Simulation summary

Compound & Symmetry & Case & Functional & Calculated band gap [eV] & expt. \\
\hline
In2GaP3 & Imm2, #44 & - & PBE+D3 & 0.8 & - \\
Li2H & P-3m1 & - & PBE+D3 & 0.0 & - \\
tetragonal PbTiO3 & P4mm & +1.6% biaxial strain in the (001) plane & DFT-HSE06 & 2.8 & - \\
AlAs (aluminum arsenide) & - & constrained to the AlP lattice & GW (G0W0 from LDA) & 1.9 & unstrained AlAs (F-43m): band gap 2.16 eV (approximate) \\
ScAlN2 & P-6m2, #187 & +4.5% shear deformation between [1-100] and [0001] & PW91 & 1.7 & - \\
SiGe3 & P-4m2, #115 & - & DFT-HSE06 & 0.9 & - \\
Si5Ge3 & P-43m, #215 & - & AM05 & 0.4 & - \\
TaWTe3S & - & nanosheet & DFT-HSE06 & 0.0 & - \\
Ba4Zr3SnO12 & Im-3m & - & DFT (LDA) & 3.7 & - \\
In2PSb & R-3m & - & rSCAN & 0.0 & - \\
HgZnSeTe & Pmm2, #25 & - & DFT-PBE & 0.0 & - \\
trigonal GST & - & -0.8% (0001) biaxial strain & HSE06@PBE & 0.6 & unstrained Ge2Sb2Te5 (hexagonal, P-3m1): optical gap 0.5 eV \\
In5P4As & I-4 & at 6 GPa & PBE+D3 & 0.8 & - \\
ZrTiS2Se2 & P3m1, #156 & -1% (0001) biaxial strain & PBE+D3(BJ) & 0.0 & - \\
BaSr2Hf3O9 & P-3m1, #164 & - & DFT-r2SCAN & 4.3 & - \\
CdZnSSe & Pmm2, #25 & - & GW (G0W0 from PBE) & 1.8 & Cd0.5Zn0.5S0.5Se0.5 (wurtzite, P63mc): band gap 2.45 eV (film, 300 K, optical transmission) \\
TaCrMo2N4 & P-6m2, #187 & -1.5% axial strain in the [11-20] direction & DFT-PBEsol & 0.0 & - \\
ZrS3 & P21/m & on the lattice of ZrSe3 & DFT-HSE06 & 2.2 & unstrained ZrS3 (P21/m): band gap 1.91 eV \\
wurtzite boron phosphide & - & pressurized to 5 GPa & HSE06@PBE & 1.5 & BP (F-43m) at ambient pressure: band gap 2.0 eV (300 K) \\
InB2N3 & Cmc2_1, #36 & - & PBE0@PBE & 2.7 & - \\
InOCl (indium oxychloride) & - & nanosheet, in-plane ε_xx = ε_yy = -1.2% & GLLB-SC & 4.8 & - \\
PtNiCu3 & P3m1, #156 & constrained to the PtNiAl3 lattice & SCAN & 0.0 & - \\
Ba2LaTaO6 & R-3, #148 & -1.5% axial strain in the [0001] direction & HSE06@PBE & 5.3 & - \\
In3Ga2As2Sb3 & R3m, #160 & - & DFT-PBE & 0.0 & - \\